{"compound": "CaF2", "space_group": "Fm-3m", "system": "+1% uniaxial strain along [001]", "method": "DFT (PBE)", "remark": "without LO-TO splitting", "highest-frequency Γ mode without LO–TO splitting [cm-1]": 308, "lab value": "unstrained CaF2 (fluorite, Fm-3m): highest zone-centre phonon 320 cm⁻¹ (Raman spectroscopy)"}
{"compound": "In4PbTe3", "space_group": "I4/mcm", "method": "PET-OMAD-S (machine-learned potential)", "ΔEf [eV atom⁻¹]": -0.2}
{"compound": "InGaAlN3", "space_group": "P3m1", "system": "-0.75% biaxial strain in the (11-20) plane", "method": "DFT (PBE)", "total (electronic + ionic) dielectric constant": 42}
{"compound": "PtNiAlAs", "space_group": "Pmn2_1", "system": "+1.5% (001) biaxial strain", "method": "PET-MAD-S 1.6 (machine-learned potential)", "strain energy [meV per atom]": 2.268, "half-trace of the in-plane stress tensor (compression negative) [GPa]": 1.603}
{"compound": "Te", "space_group": "P3121", "method": "r2SCAN+rVV10", "cell volume per atom [Å³/atom]": 34, "lab value": "volume 33.94 Å³/atom (diffraction)"}
{"compound": "Sn3SSe2", "space_group": "P-3m1", "method": "TASK", "calculated bandgap energy [eV]": 0.0}
{"compound": "WMoSi4", "space_group": "P2", "system": "+1.5% (001) biaxial strain", "method": "PET-OMat-S (machine-learned potential)", "cell volume per atom [Å³/atom]": 14}
{"compound": "VNbO4", "space_group": "Cmmm", "system": "+2% equibiaxial strain in (100), other strain components zero", "method": "DFT (PBE)", "total magnetic moment per atom [μB per atom]": 0.3}
{"compound": "In2GaSb3", "space_group": "P3m1", "method": "PET-OMat-S (machine-learned potential)", "lowest Γ-point phonon frequency excluding acoustic modes (imaginary reported as negative) [cm-1]": 25.07}
{"compound": "Hf2SnSiO8", "space_group": "I-4m2", "method": "SevenNet-l3i5 (machine-learned potential)", "VRH shear modulus G [GPa]": 67.78, "aggregate Young's modulus Y (VRH) [GPa]": 182.3, "second-order elastic constant C11 [GPa]": 330.8, "second-order elastic constant C12 [GPa]": 89.48, "second-order elastic constant C13 [GPa]": 130.2, "second-order elastic constant C33 [GPa]": 421.7}
{"compound": "HfZrNb2O8", "space_group": "I-4", "method": "SevenNet-0 (machine-learned potential)", "lowest Γ-point phonon frequency excluding acoustic modes (imaginary reported as negative) [cm-1]": 33.42}
{"compound": "RuCo3PdSi10", "space_group": "Cm", "system": "pressurized to 12 GPa", "method": "DFT (r2SCAN)", "length of lattice vector a [Å]": 12.23, "b [Å]": 3.672, "c lattice constant [Å]": 9.261, "ρ_calc [g/cm^3]": 5.797, "⟨dNN⟩ [Å]": 2.248, "avg. NN distance at the Pd site (8 neighbors) [Å]": 2.487}